We ran PBE0@PBE on N_O in alpha-quartz germanium dioxide in No. 152 (1 out of 18) and found that its theoretical HOMO-LUMO gap is 3.965 eV, its net spin magnetisation per cell is 1 Bohr magnetons and its maximum local spin moment is 0.307 Bohr magnetons. When the (110) face of β-manganese pyrovanadate in No. 12 (5.1 Å thick film) is calculated with PBE+U, the maximum local spin moment is 4.651 Bohr magnetons. We ran DFT (PBEsol) on Pb_Ti (site 2 of 2) in Ti2CaS4 in No. 10 (Pb doping level: 25%) and found that its mean density of states in a window of roughly ±0.4 eV centred on EF is 0.417 states/eV per atom. When AlTi2Si2Ge in No. 5 is calculated with r2SCAN meta-GGA, the cell volume per atom is 15.0 Å3/atom. We ran DFT-LDA on the (11-20) face of ScAlO3 (scandium aluminate) in No. 148 (10.0 Å thick film) and found that its ionisation energy is 6.66 eV. When Sr_Ba in Pt2BaS3 in No. 92 (1 out of 4) is calculated with PET-OMat-S (machine-learned potential), the substitution energy is 0.35 eV. We ran DFT (PBE) on the (11-20) surface of MgZnO2 in P3m1 (8.2 Å film) and found that its ionisation energy is 5.45 eV. We ran DFT-LDA on the (10-10) face of Al3Pt2 in No. 164 (7.3 Å thick film) (remark: doubtful: it includes the strain energy of another functional's geometry) and found that its surface formation energy is 2.32 J/m2. We ran PET-OMat-S (machine-learned potential) on Al2AgCo in No. 123 and found that its bulk modulus is 115 GPa. When neutral V_Si in C4Si in No. 166 (C-rich limit, 70-atom supercell) is calculated with r2SCAN meta-GGA, the formation enthalpy is 6.11 eV. We ran PET-MAD-S 1.6 (machine-learned potential) on InGaAl6P6As2 in Cm and found that its cell volume per atom is 21.7 Å3/atom. As measured, bulk SiC (2H, P63mc) has a band gap of 3.2 eV. When the (10-10) face of wurtzite silicon carbide (H-terminated 13.3 Å slab) is calculated with DFT (PBE), the theoretical bandgap energy is 2.62 eV. When an atomically thin sheet of Bi2ScSbTe6 in No. 8 (2-layer) is calculated with WC, the electron effective mass m* is 0.19 m_e. When a neutral Ga vacancy (next to 2 As and 2 P) in In2Ga3P2As3 in Cm (30-atom cell, from the pure elements) is calculated with PET-OMat-S (machine-learned potential), the formation enthalpy is 3.52 eV. In the lab, the (10-10) surface of ZnO (P63mc) shows an ionisation energy of 8 eV ((10-10) face). We ran r2SCAN meta-GGA on the (10-10) face of zincite (zinc oxide) (11.2 Å thick film) and found that its ionisation energy is 5.89 eV. When MoWS2Se2 (alloy, P63/mmc) is measured, the optical gap is 1.74 eV (nanostructure, UV-Vis absorbance). We ran r²SCAN+D3(BJ) on an atomically thin sheet of MoWS2Se2 in No. 6 (1 monolayer) and found that its theoretical bandgap energy is 1.73 eV.